DFT results

| crystal | symmetry | system | method | remark | result | measured |
|---|---|---|---|---|---|---|
| Si5GeP8 | Pm | - | DFT-PBEsol | - | enthalpy of formation 0.03 eV atom⁻¹ | - |
| InTaC2 | P63mc | on the lattice of InVC2 | DFT-PBEsol | - | ⟨d_NN⟩ 2.000 angstrom; average of the 4 shortest interatomic distances from the Ta site 2.017 angstrom | - |
| InGa2AlO6 | R3 | - | MACE-MPA-0 (machine-learned potential) | without LO-TO splitting | highest-frequency Γ mode without LO–TO splitting 647 cm⁻¹ | - |
| Ti7NiSi8 | Cm | - | PET-OMat-S (machine-learned potential) | - | volume per atom 14.7 Å³/atom | - |
| W2NbCrN4 | P3m1 | (0001) plane strained biaxially by +1% | DFT-r2SCAN | - | cell length a 2.869 angstrom; lattice parameter c 22.34 angstrom; theoretical density 11.86 g cm⁻³; ⟨d_NN⟩ 2.139 angstrom; smallest first-neighbour distance of chromium 2.070 angstrom; maximum first-shell bond length around chromium 2.110 angstrom | - |
| BiCu3S3 | R-3 | +1.6% biaxial strain in the (0001) plane, other dimensions held | PBE+D3 | - | calculated E_g (direct) 0.587 eV | BiCu3S3 (P212121): smallest direct gap = 1.18 eV (film, 80 K, optical absorption onset) |
| cubic CaMoO3 | - | at a pressure of 3 GPa | DFT-r2SCAN | - | DOS within ~0.2 eV of E_F 0.344 states/eV per atom | - |
| Co3Au3Sn2 | R-3m | - | DFT (LDA) | - | DOS within ~0.2 eV of E_F 1.004 states/eV per atom; spin polarization near E_F -53.44 %; largest on-site spin moment 1.504 μB | - |
| zinc-blende aluminum phosphide | F-43m | - | DFT-PBEsol | without LO-TO splitting | highest-frequency Γ mode without LO–TO splitting 434 cm⁻¹ | zone-centre TO phonon = 439 cm⁻¹ (sphalerite, 298 K) |
| Co3PtGeSi3 | R3 | - | PET-OMat-S (machine-learned potential) | - | elastic modulus C44 65.05 GPa; Poisson's ratio (Voigt–Reuss–Hill average) 0.342; aggregate compressional wave velocity V_P 5.601 km/s; S-wave velocity of the polycrystalline material 2.742 km/s; θ_D from the mean sound velocity 398.3 K | - |
| fcc gold | - | - | revPBE | - | elastic modulus C44 24.81 GPa; Poisson's ratio (Voigt–Reuss–Hill average) 0.433; aggregate compressional wave velocity V_P 2.901 km/s; S-wave velocity of the polycrystalline material 0.996 km/s; θ_D from the mean sound velocity 127.4 K | C44 = 42 GPa (fcc, 298 K), Poisson's ratio = 0.42 (hard drawn), longitudinal speed of sound = 3.24 km/s (polycrystal, 295 K), transverse speed of sound = 1190 m/s (fcc), Debye temperature = 165 K (fcc, 0 K, calorimetric) |
| B2NP | P-3m1 | - | DFT (LDA) | - | DOS within ~0.2 eV of E_F 0.278 states/eV per atom; average Fermi velocity 9.936 10⁵ m/s | - |
| Pt4P7Sb | R3 | - | DFT-PBEsol | - | m_h* (harmonic average over directions) 0.214 m0 | - |
| NiAl | R-3m | +0.8% biaxial strain in the (0001) plane | DFT-PBEsol | - | DOS within ~0.2 eV of E_F 0.405 states/eV per atom; average Fermi velocity 6.334 10⁵ m/s | - |
| NiTi2 | Fm-3m | - | SevenNet-l3i5 (machine-learned potential) | without LO-TO splitting | highest-frequency Γ mode without LO–TO splitting 207 cm⁻¹ | - |
| ZrW2N3 | P-3m1 | - | DFT-PBE | - | DOS within ~0.2 eV of E_F 0.438 states/eV per atom | - |
| bcc tungsten | - | (001) plane strained biaxially by +1% | DFT-PBEsol | doubtful | strain energy per atom 5.043 meV atom⁻¹ | - |
| FeSi (iron monosilicide) | P213 | in the RuSi lattice | RPBE | - | DOS within ~0.2 eV of E_F 0.893 states/eV per atom; spin polarization near E_F -75.65 %; largest on-site spin moment 1.217 μB | - |
| stannite-type Cu2FeGeSe4 | - | - | DFT-PBEsol | - | DOS within ~0.4 eV of E_F 0.400 states/eV per atom; largest on-site spin moment 2.908 μB | - |
| La4Se3S2O2 | Amm2 | - | PW91 | - | volume per atom 25.8 Å³/atom | - |
| Mo2Rh3 | P-3m1 | at a pressure of 20 GPa | DFT-PBEsol | - | DOS within ~0.2 eV of E_F 1.215 states/eV per atom | - |
| PbGeO2 | P4/nmm | - | rVV10 | doubtful | lowest zone-centre optic mode frequency (negative when imaginary) -136.9 cm⁻¹ | - |
| columbite titanium dioxide | - | under uniaxial strain of -1.5% in the [001] direction | r2SCAN0 | - | calculated E_g (direct) 5.386 eV | unstrained TiO2 (anatase, I41/amd): smallest direct gap = 3.98 eV (experiment quoted from earlier work) |
| TaNbN2 | Imm2 | - | DFT-HSE06 | - | calculated E_g (direct) 1.113 eV | - |